MACE-MPA-0 (machine-learned potential) predicts that WAs2 [P-6m2] (remark: without LO-TO splitting) has a highest optical phonon frequency at Γ of 277 1/cm. DFT-HSE06 predicts that LaRh2P2 [I4/mmm] (remark: without LO-TO splitting) has a highest optical phonon frequency at Γ of 376 1/cm. DFT-HSE06 predicts that ZrAgGa2 [P4/mmm] (under 1.5 GPa pressure) (remark: without LO-TO splitting) has a highest optical phonon frequency at Γ of 226 1/cm. DFT-HSE06 gives La2Mn2O3Te2 [I4/mmm] (-2.4% isotropic strain within the (100) plane) (remark: without LO-TO splitting) a highest optical phonon frequency at Γ of 470 1/cm. PET-MAD-S 1.6 (machine-learned potential) gives HfFeIrIn [F-43m] (-1.2% isotropic strain within the (110) plane) (remark: without LO-TO splitting) a highest optical phonon frequency at Γ of 225 1/cm. PET-OMat-S (machine-learned potential) gives Cd2YSnN [P4/mmm] (remark: without LO-TO splitting) a highest optical phonon frequency at Γ of 326 1/cm. DFT-HSE06 predicts that LiLu2RuO6 [P21/c] (remark: without LO-TO splitting) has a highest optical phonon frequency at Γ of 715 1/cm. DFT-PBEsol gives LaMo2Ga2C [P4/mmm] (using the LaMo2Si2C cell parameters) (remark: without LO-TO splitting) a highest optical phonon frequency at Γ of 588 1/cm. MACE-MPA-0 (machine-learned potential) predicts that ordered Ba0.5Sr0.5Li2 [Immm] (remark: without LO-TO splitting) has a highest optical phonon frequency at Γ of 291 1/cm. DFT (LDA) predicts that chalcopyrite CdGeAs2 [I-42d] (+3% uniaxial strain along [110]) (remark: without LO-TO splitting) has a highest optical phonon frequency at Γ of 264 1/cm. Measurements on CdGeAs2 (I-42d) find a highest zone-centre phonon of 274 cm⁻¹ (at room temperature, by Raman scattering, on a slice of an ingot). DFT-r2SCAN gives LaAlH6 [Fm-3m] (remark: without LO-TO splitting) a highest optical phonon frequency at Γ of 1906 1/cm. PET-OMat-S (machine-learned potential) predicts that CdAs2 (cadmium diarsenide) [I4122] (under uniaxial strain of -0.75% in the [110] direction) (remark: without LO-TO splitting) has a highest optical phonon frequency at Γ of 243 1/cm. PET-OMat-S (machine-learned potential) gives Sr3Cr2O6 [I4/mmm] (remark: without LO-TO splitting) a highest optical phonon frequency at Γ of 655 1/cm. r2SCAN+D3(BJ) gives ordered BiSbS1.5Te1.5 [R-3m] (remark: without LO-TO splitting) a highest optical phonon frequency at Γ of 243 1/cm. PET-MAD-S 1.6 (machine-learned potential) gives WGe2 (tungsten digermanide) [I4/mmm] (under uniaxial strain of +1% in the [110] direction) (remark: without LO-TO splitting) a highest optical phonon frequency at Γ of 263 1/cm. DFT-r2SCAN gives Mn2FeNi [Pmm2] (under 4 GPa pressure) (remark: without LO-TO splitting) a highest optical phonon frequency at Γ of 342 1/cm.